Computed values

| Formula | Symmetry | System | Method | Remark | Result | experimental value |
|---|---|---|---|---|---|---|
| zincblende cobalt mononitride | - | [111] axis strained uniaxially by -1.2% | DFT (LDA) | - | volume 9.1 Å³/atom | - |
| Rb2Au2I3Cl3 | Fmm2 | - | BLYP+D3 | - | electron effective mass 0.15 m_e | - |
| monoclinic gallium oxide (Ga2O3) | Cc, No. 9 | - | HSE06@PBE | - | computed band gap 4.31 eV | Ga2O3 (monoclinic beta, C2/m): band gap 4.56 eV (ceramic, UV-vis absorption) |
| orthorhombic In2Ca2O5 | Pmm2, No. 25 | - | DFT (PBEsol) | doubtful | hole mass (harmonic mean over directions) 1.457 m_e | - |
| monoclinic SnNiAg2 | Pm, No. 6 | - | DFT (PBEsol) | - | volume 16.3 Å³/atom | - |
| Ga3SbBi2 | P3m1 | - | DFT (PBEsol) | doubtful | density of states within about 0.2 eV of the Fermi level 0.062 states/eV per atom | - |
| CsRbBi2F8 | P2/m | - | HSE06+D3(BJ)-ATM | - | computed smallest direct gap 6.092 eV | - |
| PbSnSeTe | R3m | - | DFT (PBEsol) | - | lowest optical phonon at the zone centre (negative if imaginary) 41.45 cm⁻¹ | - |
| trigonal BAlN2 | P3m1, No. 156 | - | MACE-MPA-0 (machine-learned potential) | - | formation energy -0.97 eV/atom | - |
| cubic zirconia | - | - | DFT (PBE) | - | formation energy -3.32 eV/atom | ZrO2 (phase not stated): formation enthalpy -1100 kJ/mol (298 K) |
| trigonal Hf3CN2 | P-3m1, No. 164 | [0001] axis strained uniaxially by -2% | DFT (LDA) | - | lattice constant a 3.207 Å; lattice constant c 7.631 Å; density 14.06 g/cm³; mean distance to the nearest neighbour 2.232 Å; shortest distance from N to its first shell of neighbours 2.223 Å; longest distance from N to its first shell of neighbours 2.275 Å | - |
| TiAgAl2 | P4/mmm | at 1.5 GPa | DFT (LDA) | - | density of states within about 0.2 eV of the Fermi level 0.473 states/eV per atom; mean Fermi velocity 4.638 10⁵ m/s | - |
| triclinic V2NbSr3O9 | P1, No. 1 | - | PBE+U | - | lattice constant a 5.654 Å; lattice constant b 5.673 Å; lattice constant c 14.10 Å | - |
| rhombohedral ZnCaSeTe | R3m, No. 160 | - | DFT (PBEsol) | - | electron effective mass 0.28 m_e | - |
| cubic Al2RhOs | Fm-3m, No. 225 | - | DFT (r2SCAN) | - | bulk modulus 234 GPa | - |
| rhombohedral NbTaK2O6 | R3m, No. 160 | biaxial ε∥ = +4.5%, (0001) plane | PET-OMAD-S (machine-learned potential) | - | energy relative to the unstrained cell 42.71 meV/atom; mean in-plane stress, positive in tension 10.77 GPa | - |